wurtzite GaN (P63mc), (10-10) surface, 8.4 Å film | GGA-PBE | surface energy: 1.5 J/m2
lithium magnesium zirconium oxide Li2MgZrO4 (I-4m2, No. 119), (100) surface plane, 4.2 Å thick film | r2SCAN+D3(BJ)-ATM | electron affinity: 1.1 eV
gallium arsenide GaAs | DFT-LDA (remark: doubtful: it includes the strain energy of another functional's geometry) | formation energy: -0.3 eV/atom; vs measured: formation enthalpy -71 kJ/mol (298 K)
intermetallic Ti2Ag(001) surface (I4/mmm, No. 139), 17.9 Å thick film | DFT-LDA | surface energy: 3.1 J/m2
Ge4Si3C (P3m1), (11-20) surface, 7.6 Å film | GGA-PBE | ionization energy: 4.8 eV
ordered In0.75Ga0.25Te0.25Se0.75 (P3m1, No. 156), Br atom occupying a Se lattice site (Br(Se)) (site 3 of 3), site fraction 1/12 | PBE+D3(BJ) | lattice constant a: 4.057 Å | lattice constant c: 16.54 Å | mean distance from the doped site to its 3 nearest neighbours: 2.885 Å | change in volume per atom: 0.824 %
rhombohedral Bi2Se3 (R-3m), sheet, 3 layers | r2SCAN+rVV10 | computed smallest direct gap: 0.585 eV; vs measured: Bi2Se3 (tetradymite-type layered, R-3m): optical gap 0.63 eV (few layers, film, 3 layers, optical absorption)
MgPbSSe (R3m, No. 160) | HSE06@PBE | computed smallest direct gap: 1.663 eV
Ga2SeS (P-6m2), Sn substituting for Ga (next to 1 Ga and 3 Se), 1 in 16 | HSE03 (remark: doubtful) | net spin moment of the cell: 0.489 μB | largest spin moment on one atom: 0.027 μB
tantalum silicide Ta2Si (I4/mcm, No. 140), neutral Ta antisite on the Si site (Ta(Si)), supercell of 24 atoms, under tantalum-rich conditions | GGA-PBE | formation energy: 2.2 eV
ordered InSe0.75S0.25 (Cm, No. 8), two-dimensional structure, number of layers: 1 | TPSS (remark: doubtful) | electron affinity: 4.3 eV
intermetallic Au3Cu (Cmmm, No. 65), Pt atom occupying a Cu lattice site (Pt(Cu)), with 12.5% platinum | GGA-PBEsol | density of states within about 0.4 eV of the Fermi level: 0.291 states/eV per atom
D022 VAl3, neutral Al monovacancy (v(Al)) (site 2 of 2), supercell of 36 atoms, under vanadium-rich conditions | GGA-PBE | formation energy: 1.8 eV
MgZn2Te3 (Imm2) | HSE06@PBE | computed band gap: 2.4 eV
γ-LiAlO2(001) surface, 6.3 Å thick film | GGA-PBEsol | surface energy: 1.7 J/m2
Cd2SSe (P4/mmm), neutral S vacancy, 32-atom cell, from the pure elements | GGA-PBEsol | formation energy: 1.7 eV